| Compound | Space group | Method | Result | lab value |
|---|---|---|---|---|
| hexagonal Hg3AsS4Br | #186 | vdW-DF3-opt2 | calculated band-gap energy 1.3 eV | band gap 2.43 eV (optical absorption) |
| rhombohedral NaBO2 | #167 | r²SCANh | formation energy per atom -2.4 eV/atom | formation enthalpy -977 kJ/mol (298 K) |